Calculated properties

Compound; Symmetry; Case; Theory; Remark; Result; observed
Sr2SeI2; P-3m1; -; rVV10; -; calculated smallest direct gap 3.131 eV; -
Zr2Ge; I4/mcm; -; GGA-PBEsol; without LO-TO splitting; top zone-centre optical mode 268 cm-1; -
GaB2P3; P3m1; at 4 GPa; LDA; -; volume per atom 13.4 A^3/atom; -
tellurium; Pm-3m; at 3 GPa; AM05; -; volume per atom 30.0 A^3/atom; Te (P3121) at ambient pressure: volume 33.99 Å³/atom (diffraction)